Simulation summary

- YLuZr6Cu4 (I4mm): r²SCAN atomic volume 20.2 Å3/atom
- FrK2AgAu2As2 (C2/m): r2SCAN0 calculated energy gap 2.16 eV
- cubic Laves phase YCo2 (Fd-3m): vdW-DF2 atomic volume 16.2 Å3/atom [expt.: volume 15.65 Å³/atom (diffraction)]
- phi-AgIn2 (I4/mcm): HSEsol DOS within ~0.2 eV of EF 0.305 states/eV per atom
- Hg2Mg4SeTe5 (P3m1): PET-OMAD-S+D3(BJ) (machine-learned potential) atomic volume 31.3 Å3/atom
- C7H6N4Se3 (P-1): r2SCAN+D3(BJ) calculated minimum direct band gap 1.720 eV
- Sn4S2OSe3Te2 (Pm), biaxially strained by +0.8% in the (001) plane: LDA DOS within ~0.4 eV of EF 0.243 states/eV per atom
- Ti6In2O (titanium indium oxide) (P-3m1), starting from the C2/m structure: PBEsol+DMFT calculated energy gap 0.00 eV
- TiAu4 intermetallic (I4/m), uniaxially strained by +3% along [110], zero transverse strain: r²SCAN DOS within ~0.2 eV of EF 0.643 states/eV per atom, energy relative to the unstrained structure 9.001 meV/atom, uniaxial tensile stress (negative in compression) 5.375 GPa
- C20H14N2S6 (P21/c), at 3 GPa: rVV10 (remark: doubtful: the cell isn't fully relaxed; without LO-TO splitting) top zone-centre optical mode 3130 cm⁻¹
- Ti2Cu2GeSiSb2 (P-4m2), with the lattice vectors of Zr2Cu2GeSiSb2: HSE06 DOS within ~0.2 eV of EF 0.234 states/eV per atom
- Mo2ZnO4 (molybdenum zinc oxide) (Fd-3m): r²SCAN DOS within ~0.4 eV of EF 0.493 states/eV per atom
- α-SnSe (Pnma): r2SCAN+rVV10 electron effective mass 0.22 m_0
- Ba4Rh2AgAuN2 (P4/mmm), P4/mmm atomic arrangement with 0% mixed pairs: HSE06 (remark: doubtful: it includes the strain energy of another functional's geometry) total energy with respect to the I4/mmm-ordered phase -1.560 meV/atom
- Bi3Sb2Se2 (C2/m), with the lattice vectors of Bi3Sb2Te2: LDA calculated energy gap 0.00 eV
- ZnAl2C (zinc aluminum carbide) (R-3m): HSE06 calculated energy gap 0.00 eV
- MnRh2Pb4 intermetallic (P4/mmm): MACE-MPA-0 (machine-learned potential) (remark: not the ground state) ΔHf 0.10 eV per atom
- Hf4TiBN4 (I4/m): MACE-MPA-0 (machine-learned potential) (remark: without LO-TO splitting) top zone-centre optical mode 605 cm⁻¹
- InAlS3 (indium aluminum sulfide) (R3c), biaxially strained by +1% in the (0001) plane: GGA-PBEsol energy relative to the unstrained structure 2.125 meV/atom, direction-averaged in-plane stress σip (positive for tension) 1.807 GPa
- BaMgAg2As2O8 (P-3): LAK (remark: doubtful: it includes the strain energy of another functional's geometry) ΔHf -1.87 eV per atom
- CaCu3O4 (Pm-3n): SevenNet-l3i5 (machine-learned potential) atomic volume 10.9 Å3/atom
- VPt2Al4 intermetallic (R-3m): r²SCAN (remark: not the ground state) DOS within ~0.4 eV of EF 0.393 states/eV per atom, max. atomic spin moment ms 2.320 μB
- AuRh7 intermetallic (Fm-3m): r²SCAN Debye characteristic temperature from elastic data 419.8 K
- MoPO4 (Cmcm), at 15 GPa: r2SCAN0 (remark: not the ground state) max. atomic spin moment ms 2.612 μB